Simulation summary

PET-OMat-S (machine-learned potential) gives AgCeCuGe₂ (I4̄m2) (-1% (001) biaxial strain) a volume per atom of 19.0 A^3/atom.
Stillinger-Weber (force field) predicts that Cd₃Te₄Zn (P4̄3m) has a volume per atom of 32.5 A^3/atom.
GGA-PBEsol predicts that Al₂Cu₅Rh (R3̄m) has a formation energy per atom of -0.24 eV atom⁻¹.
GGA-PBEsol predicts that C₆Cs₂IrLiN₆ (Fm3̄m) (+3.6% (001) biaxial strain) has a volume per atom of 20.1 A^3/atom. When unstrained C6Cs2IrLiN6 (Fm-3m) is measured, the volume is 19.25 Å³/atom (diffraction).
GGA-PBEsol gives AlInO₆Zn₃ (R3m) (remark: doubtful: the gap is so narrow that the bands may be inverted) a directional harmonic mean hole mass ⟨1/mh*⟩⁻¹ of 0.532 m0.
SevenNet-l3i5 (machine-learned potential) gives ZrNbCN (P4/mmm) a volume per atom of 11.9 A^3/atom.
GGA-PBEsol predicts that GeS₂Sn (Cm) has a crystallographic density Dx of 4.939 g/cm3, a nearest-neighbor distance averaged over all atoms of 2.626 Å, a cell parameter a of 6.854 Å, a b of 3.900 Å, a cell length c of 6.800 Å and a conventional unit cell angle β of 109.1 deg.
LDA gives rock salt neodymium monoselenide a net magnetic moment μ of 1.91 μB per atom.
GGA-PBEsol gives HfO₄Sn (Pmn2₁) a crystallographic density Dx of 8.137 g/cm3, a nearest-neighbor distance averaged over all atoms of 2.069 Å, a cell parameter a of 3.203 Å, a b of 9.592 Å, a cell length c of 4.799 Å and an average distance from the Hf site to its 6 nearest neighbors of 2.075 Å.
GGA-PBE predicts that O₈Sn₃Zr (P3m1) has a crystallographic density Dx of 2.655 g/cm3, a nearest-neighbor distance averaged over all atoms of 1.938 Å, a cell parameter a of 6.333 Å, a cell length c of 10.36 Å and an average distance from the Sn site to its 4 nearest neighbors of 1.937 Å.
GGA-PBEsol predicts that Ge₂Si (I4̄m2) has a volume per atom of 21.9 A^3/atom.
GGA-PBE gives PSnTe₃ (P2₁/c) a crystallographic density Dx of 5.451 g/cm3, a nearest-neighbor distance averaged over all atoms of 2.568 Å, a cell parameter a of 7.477 Å, a b of 8.155 Å, a cell length c of 12.98 Å and a conventional unit cell angle β of 124.9 deg. When PSnTe3 (phase not stated) is measured, the density is 6.18 g/cm³.